DFT results

[DFT-PBEsol] In2AlAs3 [C2221, #20]: volume = 26.2 Å³/atom
[DFT-PBEsol] cubic SnTiO3: volume = 11.9 Å³/atom
[DFT-PBE] CuRu2P2I2 [F-43m], -1% uniaxial strain along [111]: volume = 21.3 Å³/atom
[DFT (LDA)] MgGeO3 [P4mm], at 1 GPa: volume = 11.0 Å³/atom; vs expt.: MgGeO3 (C2/c) at ambient pressure: volume = 10.88 Å³/atom (293 K, diffraction)